DFT results

Au1 Pt5 (Cmmm) was studied in TM, where its N(E) within ~0.2 eV of EF equals 1.326 states/eV per atom.

Al2SeSCl2 (Pm) (+2.4% uniaxial strain along [010]) was studied in r2SCAN+D3(BJ), where its average volume per atom equals 24.7 A^3/atom.

Within LDA, Co1 Ni1 Zr1 (Cmcm) (fixed TaCoNi cell) is found to have a N(E) within ~0.2 eV of EF of 0.794 states/eV per atom.

C1 Mg1 Zn1 (F-43m) was studied in r2SCAN0, where its reflectance at 589 nm equals 24.74 %, its refractive index at 589 nm equals 2.979, its extinction coefficient κ (λ = 589 nm) equals 0.001, its refractive index at 193 nm equals 2.522 and its extinction coefficient κ (λ = 193 nm) equals 3.035.

Within PBEsol, Fe1 Ir6 Ti1 (P-6m2) (remark: not the ground state) is found to have a frequency of the lowest Γ-point optical mode (negative values denote imaginary frequencies) of 86.06 cm⁻¹.

Within r2SCAN+D3(BJ), Nb2Mo3Se10 (Cm) is found to have an average volume per atom of 20.9 A^3/atom.

Within HSE06, Al7 As2 P1 Sb4 (R3m) (under 6 GPa) is found to have a computed bandgap energy of 1.02 eV.

Within SOGGA11, PtNb2S4Se2 (C2/m) (+2.4% biaxial strain in the (010) plane) is found to have a N(E) within ~0.2 eV of EF of 0.184 states/eV per atom.

Ca2 O7 Ta2 (Fd-3m) (+1% [110] uniaxial strain) was studied in HSE06, where its density ρ equals 6.432 g/cm^3, its mean nearest-neighbor separation equals 2.052 Å, its shortest O–X distance (X in the first shell) equals 1.969 Å, its maximum distance from O to its first-shell neighbors equals 2.269 Å and its mean transverse strain ε_trans equals -0.223 %.

Within PBEsol, Ag3 F7 Ru1 (Cm) is found to have a net spin moment of 0.18 μ_B/atom.

Experiment gives unstrained SeO2 (P42/mbc) a refractive index of 1.76 (at 589 nm). Within B3LYP, α-SeO2 (under +4.5% shear between [110] and [001]) is found to have an absorption edge at α = 10 μm⁻¹ of 5.767 eV, a reflectance at 589 nm of 10.88 %, a refractive index at 589 nm of 1.984, an extinction coefficient κ (λ = 589 nm) of 0.000, a refractive index at 193 nm of 2.890 and an extinction coefficient κ (λ = 193 nm) of 0.880.

Within MACE-MPA-0 (machine-learned potential), In2 S4 Sc1 (Imma) (remark: without LO-TO splitting) is found to have a highest Γ-point phonon frequency of 256 cm⁻¹.

C5H8NO3PS (P21/c) (under 4.5 GPa) was studied in DD-r2SCANH, where its computed bandgap energy equals 5.24 eV.

C10H10Br2N2 (P-1) (at 3 GPa) was studied in HISS, where its computed bandgap energy equals 2.18 eV.

Experimentally, Pt8 Ti1 (I4/mmm) has a volume of 14.96 Å³/atom (diffraction). Pt8 Ti1 (I4/mmm) was studied in PET-OMat-S (machine-learned potential), where its average volume per atom equals 15.4 A^3/atom.

Within r²SCAN, BiAsTe3 (P21/m) is found to have a harmonic mean of the directional hole effective masses of 0.460 m_0.

TaNb2SiC4 (P3m1) (P3m1 order with 20% unlike pairs) was studied in r²SCAN, where its lattice parameter along the a axis equals 3.295 Å, its c-axis lattice parameter equals 11.24 Å, its density ρ equals 6.957 g/cm^3 and its mean nearest-neighbor separation equals 2.012 Å.

Al1 In2 Pd1 Rh2 Zr3 (Amm2) ((001) biaxial strain, ε = -1%) was studied in rev-vdW-DF2, where its N(E) within ~0.2 eV of EF equals 0.518 states/eV per atom.

Experimentally, In2Te3 (F-43m) at ambient pressure has a band gap of 1.0 eV (298 K). Within rVV10, Bi2Te3-type In2Te3 (R-3m) (at 2 GPa) is found to have a computed bandgap energy of 0.00 eV.

Ga2SbBi (P-4m2) was studied in PBEsol, where its C44 equals 30.90 GPa, its νH equals 0.275, its longitudinal acoustic velocity (polycrystalline average) equals 3.494 km/s, its transverse sound velocity vt of the polycrystalline aggregate equals 1.946 km/s and its Debye temperature (elastic) equals 207.4 K.

Na3 Se4 Ta1 (I-42m) was studied in GAM, where its average volume per atom equals 33.8 A^3/atom.

Within GAM, ordered K0.5Na0.5NbS3 (Cm) is found to have a formation energy per atom of -0.72 eV atom⁻¹.

Within RPA@r2SCAN, Pd1 Se1 (R-3m) is found to have a formation energy per atom of -0.20 eV atom⁻¹.

ordered Ge0.4Sn0.6S0.4Se1.6 (P3m1) was studied in SevenNet-l3i5+D3(BJ) (machine-learned potential), where its average volume per atom equals 23.9 A^3/atom.